DFT results

Ge1 Hf1 Ni1 (F-43m, no. 216) was studied in r²SCAN+rVV10, where its mean electron effective mass equals 0.65 electron masses.
Within r2SCAN, ordered Ba<sub>0.5</sub>Sr<sub>0.5</sub>Al (Cmcm, no. 63) is found to have a volume of 40 Å³ per atom.
A (110) film of La2AsSb (about 9 Å thick ({100} on the underlying cubic axes), with Y for the outermost La) was studied in r2SCAN, where its work function equals 4.3 eV.
Within LDA, a sheet of In2ZrSe3 (P21/m) (2 layers) is found to have an electron affinity of 4.2 eV.
Within rev-vdW-DF2, Ba1 O4 Sr1 Tl4 (P2/m, no. 10) (remark: doubtful: it relaxed to a cell whose proportions differ from the given one's by over 8%) is found to have a bulk modulus of 35 GPa.
A two-dimensional (2D) nanosheet of Mo2 S1 Se1 Te2 (Cm, no. 8) (2 monolayers) was studied in rVV10, where its theoretical smallest direct gap equals 1.024 eV.
Neutral Sn on the Ru site (next to 6 Sn and 3 U) in Ru1 Sn1 U1 (P31m, no. 157) (27-atom cell, chemical potentials of the pure elements) was studied in PET-OMat-S (machine-learned potential), where its formation energy equals 2.2 eV.
The (1 1 0) facet of Heusler MgNi<sub>2</sub>Sb (10.8 Å thick film) was studied in PBEsol, where its work function equals 4.1 eV.
Within r2SCAN, a neutral In vacancy defect (site 5 of 5) in Al3 In5 P1 Sb7 (Pm, no. 6) (supercell size: 32 atoms) is found to have a mean outward shift of the defect site's first shell of neighbours of -0.370 Å and a largest shift of a host atom of 0.414 Å.
Within PBEsol, HfTi2V2N5 (I4/mmm) is found to have a volume of 10 Å³ per atom.
Na replacing Ca in Bi6 Ca4 O13 (Pm, no. 6) (substituted fraction x = 1/8) was studied in GW (G0W0 from r²SCAN), where its theoretical widest gap near the Fermi level equals 1.577 eV and its theoretical gap between filled and empty levels equals 1.460 eV. Experiment gives undoped Bi6 Ca4 O13 (Amm2) a band gap of 2.82 eV (powder, diffuse reflectance).
Within PBEsol, Sb replacing Be in B3 BeS (substituted fraction x = 1/16) (remark: doubtful: the moment doesn't fit the electron count, so bands are partly filled on this k-mesh) is found to have a net spin moment of the cell of 0.778 μB and a largest spin moment on one atom of 0.110 μB.